r2SCAN gives YNb$_2$O$_5$N (space group P2$_1$/c, no. 14) a volume of 12 Å³/atom.
r2SCAN gives Ag$_6$ZnAl (space group P$\bar{6}$m2, no. 187) a volume of 17 Å³/atom.
r²SCAN+U gives Ba$_2$SrY$_2$Cu$_2$PtO$_{10}$ (space group C2/m, no. 12) a volume of 14 Å³/atom.
r2SCAN gives Al$_2$Cu$_4$Ce (space group No. 139) a volume of 15 Å³/atom.
r2SCAN predicts that Nb$_3$Mo$_2$ (space group I4/mmm, no. 139) has a volume of 17 Å³/atom.
r2SCAN predicts that MgPt$_2$Si$_2$ (space group C2/m, no. 12) has a volume of 16 Å³/atom.
SCAN gives calcium scandate (CaSc$_2$O$_4$) (space group Pnma, no. 62) a volume of 12 Å³/atom. When CaSc2O4 (Pnma) is measured, the volume is 11.80 Å³/atom (diffraction).
r2SCAN predicts that LiAu$_7$Al$_2$ (space group I4/mmm, no. 139) has a volume of 18 Å³/atom.
r2SCAN gives ThRu$_2$Si$_2$ (space group I4/mmm, no. 139) a volume of 17 Å³/atom.
r²SCAN+rVV10 gives MgGaF$_5$ (space group C2/c, no. 15) a volume of 12 Å³/atom.
r2SCAN predicts that Sr2PtH6 (space group I4/mmm) has a volume of 14 Å³/atom.
r2SCAN gives AuAl (space group Pnma, no. 62) a volume of 17 Å³/atom.